Simulation summary

La3NOSe2 (C2/m, No. 12) by r2SCANh → volume 24 Å3/atom
Cs4HgPdSb2 (C2/m, No. 12) by r²SCAN → volume 42 Å3/atom
BeCN2 (Cmc21, No. 36) by r2SCAN+rVV10 → volume 11 Å3/atom
Bi2Cs2MgSr (P21/m, No. 11) by r2SCAN+rVV10 → volume 40 Å3/atom
Fe2CrVO6 (R3) by r2SCAN+U → volume 10 Å3/atom
L21 AlMn2V by GGA-PBEsol → volume 12 Å3/atom
NaCaMnO4 (Fdd2) by r²SCAN → volume 14 Å3/atom
(PH4)(PHF2)2(PO2F2) (C2) by r2SCAN+rVV10 → volume 12 Å3/atom
BiMn2O6Sr (P21/m, No. 11) by r2SCAN+U → volume 12 Å3/atom
Na2ZnCo2O5 (C2/m) by r²SCAN → volume 9 Å3/atom
ClKO4Si2 (R-3m, No. 166) by r2SCAN+rVV10 → volume 20 Å3/atom
MnNaO3Sb (P-1, No. 2) by r2SCAN+U → volume 15 Å3/atom
Be3CuEu2Ge4 (P-4m2, No. 115) by GGA-PBE → volume 17 Å3/atom
AlV3O6 (R3) by r2SCAN+rVV10 → volume 10 Å3/atom
AgBr3Rb (I4/mmm, No. 139), nonmagnetic calculation by HSEsol → volume 30 Å3/atom
OSiSr3 (Pnma, No. 62) by r²SCAN → volume 26 Å3/atom; vs lab value: volume 25.54 Å³/atom (diffraction)
CsF6LuPb (P3m1, No. 156) by r²SCAN → volume 17 Å3/atom
Br2CN2S2 (P21/m, No. 11) by r2SCAN+D4 → volume 22 Å3/atom
C4O2S4 (P21/c, No. 14) by HSE06+D3 → volume 16 Å3/atom; vs lab value: volume 17.27 Å³/atom (293 K, diffraction)
MgInAlTe4 (I-4) by r2SCAN+rVV10 → volume 33 Å3/atom
Co5La6O18Te (P21/c, No. 14) by r2SCAN+U → volume 12 Å3/atom
orthorhombic P2W by r²SCAN → volume 15 Å3/atom; vs lab value: volume 14.64 Å³/atom (diffraction)
BeH4Li2 (I-42d, No. 122) by r²SCAN → volume 9 Å3/atom; vs lab value: BeH4Li2 (P21/c): volume 8.76 Å³/atom (293 K, diffraction)
As2ORaTi2 (P4/mmm, No. 123) by r²SCAN → volume 21 Å3/atom